Bi3SbBrCl3 (C2/m) | r2SCAN+rVV10 | volume: 31.5 Å³ per atom
Li3Ca4IrN4 (Pmmm) | a learned potential, harmonic, on a structure that the potential relaxed and DFT didn't | lowest optical phonon at Γ (negative if imaginary) by a learned potential: 62 cm⁻¹ | highest phonon at Γ without the LO shift by a learned potential: 940 cm⁻¹ | lowest phonon among the waves that double the cell (negative if imaginary) by a learned potential: 30 cm⁻¹ | most imaginary phonon (negative, or 0 if there is none) by a learned potential: 0 cm⁻¹ | mean phonon frequency by a learned potential: 325 cm⁻¹ | ratio of the lowest phonon gap's upper edge to its lower (1 if there is no gap) by a learned potential: 1.08
LaAuSb2 (P4/nmm), element: Au | r2SCAN, with a core hole | mean Au 4f7/2 binding energy with a core hole: 84.32 eV | range of the Au 4f7/2 binding energies over the sites: 0.00 eV
LiPd2Cu (Fm-3m) | r2SCAN meta-GGA | magnetic moment: 0.00 μB per atom
Ca2Mn2AuP3 (P3m1) | r2SCAN+rVV10 | calculated band gap: 0.00 eV
Ba2Pt (Pa-3) | r2SCAN meta-GGA | magnetic moment: 0.00 μB per atom
Th4NbMoC4 (Cm) | r2SCAN meta-GGA | formation energy: -0.33 eV per atom
I-Cu2MoS4 (I-42m) | r2SCAN+D4 | formation energy: -0.53 eV per atom
VP4 (C2/c) | GGA-PBEsol | magnetic moment: 0.00 μB per atom
Zn(SeCN)2 (I-4) | HSE06 hybrid DFT | calculated band gap: 4.67 eV
SrLaNb2O6 (Fm-3m) | r2SCAN meta-GGA | root-mean-square Fermi velocity: 5.56 10⁵ m/s
LaLu2Ag (P4/mmm) | r2SCAN meta-GGA | magnetic moment: 0.00 μB per atom
Li3BiSeBr4 (R3m) | r2SCAN+D4 | electron effective mass: 0.41 electron masses
Tl2TeS2 (Cmc21) | r2SCAN+rVV10 | calculated least direct gap: 0.67 eV
YSbTe (P4/nmm) | r2SCAN meta-GGA | width of the hyperbolic range of photon energy: 0.71 eV | chroma C*: 10 | lightness L*: 64 | redness a*: 5 | yellowness b*: -9 | least plasma energy over polarisations: 0.84 eV
NaPtSb (F-43m) | r2SCAN meta-GGA | density: 8.66 g/cm³ | energy above competing phases: 187 meV/atom | cohesive energy: 3.50 eV/atom | states at Fermi level: 0.52 per eV per atom
MnOs (P4/mmm) | GGA-PBEsol | volume: 12.6 Å³ per atom
wurtz-kesterite Li2ZnSnS4 | r2SCAN+rVV10 | magnetic moment: 0.00 μB per atom
CaAc2Te7 (Pmmn) | r2SCAN+rVV10 | volume: 33.9 Å³ per atom
Ga3Al2P3S3 (Pmm2) | DD-r2SCANH with spin-orbit coupling | excess of the least direct gap over the band gap by DD-r2SCANH: 0.08 eV
ScGaO3 (P63/mmc) | r2SCAN meta-GGA | electronic permittivity: 4.12 | lowest optical vibration at Γ: 115 cm⁻¹ | highest vibration at Γ, with the longitudinal shift: 720 cm⁻¹ | mean frequency of the polar vibrations: 184 cm⁻¹
K2PdCl4 (P4/mmm) | r2SCAN+rVV10, averaged at 300 K | mean hole mass: 2.94 mₑ
β-SrCN2 (R-3m) | r2SCAN meta-GGA | electronic permittivity: 3.02 | lowest optical vibration at Γ: 205 cm⁻¹ | highest vibration at Γ, with the longitudinal shift: 2187 cm⁻¹
CaAu2O4 (I41/a) | r2SCAN meta-GGA | volume: 13.0 Å³ per atom; vs measured: volume = 12.86 Å³/atom (diffraction)
Li9MgB9 (P-6m2) | r2SCAN meta-GGA | volume: 10.4 Å³ per atom
LiSc(CN2)2 (C2/m) | r2SCAN meta-GGA | electronic permittivity: 4.16
B1 SrS | an independent-particle absorption spectrum (r2SCAN, shifted to HSE06's gap) | birefringence at 589 nm: 0.000 | refractive index at 589 nm: 2.14 | calculated height of the onset of absorption above the band gap: 0.52 eV; vs measured: refractive index = 2.107 (B1, at 589 nm)
BeWN2 (R3m) | r2SCAN meta-GGA | electron effective mass: 0.91 electron masses
Na2LiAlF6 (Fm-3m) | r2SCAN+rVV10 | formation energy: -3.44 eV per atom
Pd2TeCl2 (C2/c) | r2SCAN+rVV10 | volume: 23.5 Å³ per atom
rock-salt LaO | GGA-PBEsol | phonon-limited resistivity at 300 K along the best direction: 15.34 μΩ cm | ratio of the highest to the lowest resistivity by direction: 1.00 | phonon-limited resistivity at 77 K by Ziman's formula: 1.98 μΩ cm | rise of the phonon-limited resistivity with temperature at 300 K: 0.38 % per K | Drude lifetime of the electrons at 300 K: 7.1 fs | plasma energy in PBEsol: 6.72 eV
ScTc3C (Pm-3m) | r2SCAN meta-GGA | formation energy: -0.11 eV per atom